First-principles data

Crystal, Space group, Case, expt., Method, Remark, Result
tetragonal VTiC2, P4/mmm, -, -, DFT-PBE, -, lowest Γ-point phonon frequency excluding acoustic modes (imaginary reported as negative) 278.2 cm-1
double perovskite Ba2CoReO6, -, -, a = 8.078 Å, DFT-PBE, -, calculated density 7.578 g/cc; average nearest-neighbor distance 2.142 angstrom; cell parameter a 8.142 angstrom; mean bond length between the Ba site and its 12 nearest neighbours 2.881 angstrom
FeSi-type RuGe, -, uniaxial strain ∥ [110]: -3%, -, PET-MAD-S 1.6 (machine-learned potential), -, V/N 14.3 Å^3/atom
monoclinic V2PAsS6, Cm, -, -, DFT-PBE, -, magnetization M 0.40 μB/atom
Al2TeSe, P63mc, -, -, DFT (LDA), -, B0 29 GPa
GeSb2SeTe3, -, "ultrathin sheet, biaxially strained in plane by +1.5%", -, revPBE, doubtful, EA 4.96 eV
WO3, Pm-3m, -1.6% biaxial strain in the (111) plane, unstrained WO3 (P21/c): volume = 13.24 Å³/atom (diffraction), PET-OMAD-S (machine-learned potential), -, V/N 13.6 Å^3/atom
LiBiO3, R-3, -, LiBiO3 (Pccn): band gap = 1.63 eV, HSE06@PBE, -, calculated energy band gap 2.71 eV
fluorite-type AuIn2, -, "+1% equibiaxial strain in (001), other strain components zero", -, DFT-PBEsol, -, average nearest-neighbor distance 2.843 angstrom; minimum first-shell distance around Au 2.843 angstrom; maximum first-shell Au–neighbour separation r_max 2.843 angstrom
trigonal PbSnBi2, P3m1, +0.75% biaxial strain parallel to (0001), -, DFT (LDA), -, N(E) within ~0.2 eV of EF 0.292 states/eV per atom
Ge2TeSe, R3m, -1% biaxial strain in the (0001) plane, -, DFT-PBEsol, -, effective mass of electrons 0.41 m₀
rhombohedral Ni3Cu3Sn2, R3m, at a pressure of 5 GPa, -, DFT-PBEsol, -, N(E) within ~0.2 eV of EF 0.440 states/eV per atom